Crystal  Space group  System  Method  Remark  Calculated band gap [eV]  expt.
AuAlS$_2$  C2/c  biaxial ε$_∥$ = +1.5%, (001) plane  TASK  -  1.9  -
NaAlAsH  P6$_3$mc  -  PBEsol  -  1.9  -
ordered Sn$_{2.5}$Ge$_{0.5}$C$_2$  I$\bar{4}$  -  LDA  -  0.9  -
Ba3Sc4O9  R-3  -  r²SCAN+D3(BJ)  doubtful: the cell's symmetry or starting geometry may have kept it from a lower structure  4.0  -
β-tellurium trioxide  -  biaxial ε$_∥$ = -3%, (0001) plane  SOGGA11-X  -  5.3  unstrained TeO3 (VF3-type rhombohedral (phase I, beta-TeO3), R-3c): band gap = 3.25 eV (powder)
ordered AlP$_{0.4}$As$_{0.4}$Sb$_{0.2}$  R3m  under 3 GPa pressure  HSE06  -  0.8  -
ordered HgGaS$_{1.5}$Se$_{0.5}$  Cm  constrained to the In$_2$Ga$_2$S$_3$Se lattice  HSE12s  -  0.0  -
Heusler NbRu$_2$Ga  Fm$\bar{3}$m  -  HISS  doubtful  0.4  -
Zr$_2$PdSb$_3$  P$\bar{4}$m2  biaxial ε$_∥$ = +1.5%, (001) plane  PBEsol+DMFT  -  0.0  -
BaIrBr6  R-3m  -  v2-sregTM  -  0.0  -
TaNbCuAl$_3$  R3m  -  HISS  -  0.0  -
Na2H4O2BrI  Pmm2  -  HSE06  -  4.8  -
YGaH$_6$  R$\bar{3}$m  -  HSE12s  -  0.0  -
Cs$_2$Na$_2$HgAs$_2$  R$\bar{3}$m  -  GW (G₀W₀@HSE06)  -  1.7  -
ordered Zn$_{0.75}$Cd$_{0.25}$S$_{0.25}$Se$_{0.5}$Te$_{0.25}$  Pm  -  r2SCAN  -  0.9  -
KZrAsO$_5$  C2/c  -  optPBE-vdW  -  2.9  -
Rb$_2$PdF$_3$Br  Amm2  -  HSE06  -  3.0  -
K$_2$CdSnS$_4$  I$\bar{4}$2m  under 4.5 GPa pressure  HSE06  -  3.4  K2CdSnS4 (monoclinic) at ambient pressure: band gap = 2.2 eV
BaPb$_2$V$_6$O$_{18}$  C2  -  r2SCAN  -  2.8  -
ordered GeS$_{0.2}$Se$_{0.6}$Te$_{0.2}$  R3m  biaxial ε$_∥$ = +0.5%, (0001) plane  HSE06  -  0.6  -
galena (lead sulfide)  -  +1% strain along the [110] axis, no transverse cell relaxation  MGGAC  -  0.7  unstrained PbS (cubic, Fm-3m): band gap = 0.41 eV (298 K)
Ga4CN2O  I-42m  -  HSE06  -  2.7  -
Ag2CrO2  P-3m1  -  PBEsol  -  0.0  -
ordered In$_{0.5}$Ga$_{0.5}$As  Cm  -  HISS  -  1.2  In0.5Ga0.5As (alloy, F-43m): band gap = 0.72 eV (polycrystal, 300 K, direct, n = 5e16 to 2.5e18 cm-3, photoconductivity)